How well do first-principles methods describe CaCo4(TeO3)4Cl2 (C2/c)?

Volume: expt.: 15.96 Å³/atom (296 K, diffraction) | calculated: r²SCAN+U+rVV10 15.52 Å³/atom; HSE06+D3 15.26 Å³/atom